First-principles data

Calculations on Sr2La4Pd3Pt3 in I4/mmm with r2SCAN yield a calculated band gap of 0.00 eV. Calculations on SrSiSO6 in P312 with r2SCAN+rVV10 yield a calculated smallest direct gap of 5.248 eV. Calculations on CrFeCoSi in F-43m with HISS yield a net moment of 1.59 μB/atom. As measured, CrFeCoSi (alloy, Fm-3m) has a saturation moment per atom of 0.705 μB (saturation magnetization). With vdW-DF2, we obtain for hexagonal Mo2 S8 W1 Zr1 in #187 a density of states within about 0.4 eV of the Fermi level of 0.166 states/eV per atom. With PBEsol, we obtain for tetragonal Mg$_{3}$BN$_{3}$ (magnesium boron nitride) in #123 (-2.4% uniaxial strain along [001]) an energy relative to the unstrained cell of 5.024 meV/atom and a uniaxial stress, positive in tension of -6.193 GPa. With PBEsol, we obtain for hexagonal K1 Li1 Se1 in #187 (remark: without LO-TO splitting) a top optical phonon of 379 cm-1. Calculations on rhombohedral Al4 In1 N1 P4 in #160 with BEEF-vdW yield a volume of 19.8 Å³/atom. With LDA, we obtain for tetragonal CO$_{2}$ (carbon dioxide) in #136 (at 6 GPa) a volume of 9.9 Å³/atom. In the lab, CO2 (Pa-3) at ambient pressure shows a volume of 14.82 Å³/atom (150 K, diffraction).